Calculated properties

Measurements on Te (P3121) find a shear modulus of 16.67 GPa (A8, approximate), a Young's modulus of 43 GPa (trigonal), a C11 of 33 GPa, a C12 of 8.6 GPa (trigonal, single crystal, constant electric field), a C13 of 24.9 GPa (trigonal, single crystal, 298 K) and a C33 of 70 GPa (trigonal, single crystal). At the GGA-PBEsol level, Te (P3121) (remark: doubtful) shows a shear modulus (Hill average) of 25.40 GPa, a Young's modulus (Hill average) of 62.58 GPa, an elastic constant C11 of 58.55 GPa, an elastic constant C12 of 13.60 GPa, an elastic constant C13 of 35.26 GPa and an elastic constant C33 of 90.96 GPa. At the GGA-PBE level, tetragonal Sn₂LaKO₆ (P4/mmm) ((001)-plane biaxial strain: +1.5%, cell clamped out of plane) shows a mean electron mass of 0.17 m_e. At the PET-OMAD-S (machine-learned potential) level, tetragonal AuCoMoTi (P4mm) shows a volume of 14.4 Å³/atom. According to GGA-PBE, a 2D form of HfSeTe (isotropic in-plane strain of +3%) has a lowest optical phonon at the zone centre (negative if imaginary) of 76.71 cm⁻¹. According to LDA, tetragonal ordered GeSe₀.₅Te₀.₅ (P4/mmm) (remark: without LO-TO splitting) has a top optical phonon of 102 cm-1. At the PBE+D3(BJ) level, trigonal ordered WS₁.₅Se₀.₅ (P3̄m1) (P3̄m1-ordered, unlike-pair fraction 20%) shows a volume of 18.0 Å³/atom. At the GGA-PBEsol level, tetragonal CoMnK₂F₆ (P4/mmm) (uniaxial [100] strain of +0.8%) (remark: not the ground state) shows a density of states within about 0.2 eV of the Fermi level of 0.548 states/eV per atom, a spin polarisation near the Fermi level of -71.58 %, a largest spin moment on one atom of 3.979 μB, an energy relative to the unstrained cell of 0.248 meV/atom and a uniaxial stress, positive in tension of 0.635 GPa. At the GGA-PBEsol level, monoclinic ordered Mg₀.₅Cd₀.₂₅Zn₀.₂₅S (Pm) shows a shortest distance from Zn to its first shell of neighbours of 2.335 Å and a longest distance from Zn to its first shell of neighbours of 2.373 Å.